Simulation summary

1T-NbSe2 [P-3m1] by GFN1-xTB (tight binding) → V/N 17.3 A^3/atom [experiment: NbSe2 (P-6m2): volume 22.24 Å³/atom (diffraction)]
Sc5AuCu4 [P4/mmm] by DFT-r2SCAN → V/N 17.5 A^3/atom
MnRuNiAl [F-43m] by DFT-PBEsol → V/N 12.4 A^3/atom
CoB [I4₁/amd, No. 141] by DFT-r2SCAN → V/N 7.6 A^3/atom [experiment: CoB (Pnma): volume 7.86 Å³/atom (diffraction)]
W₃Si₄ [I4/mmm, No. 139] by DFT-r2SCAN → V/N 13.7 A^3/atom
CsFrH₂O₂ [Cm, No. 8] by DFT-r2SCAN → V/N 19.3 A^3/atom
AlLaS₃ [R3̄c, No. 167] by DFT-r2SCAN → V/N 20.5 A^3/atom
Al₂Co₃Ta [P4/mmm, No. 123] by DFT-r2SCAN → V/N 12.1 A^3/atom
Y2MnS4 [Fd-3m] by PET-OMat-S (machine-learned potential) → V/N 24.3 A^3/atom
ZrPtNi4 [F-43m] by TM → V/N 12.6 A^3/atom
Al₂SiGeO₆ [P31m, No. 157] by DFT-PBEsol → V/N 11.3 A^3/atom
Nb2WS5Se [Cm] by r2SCAN+D3(BJ) → V/N 19.3 A^3/atom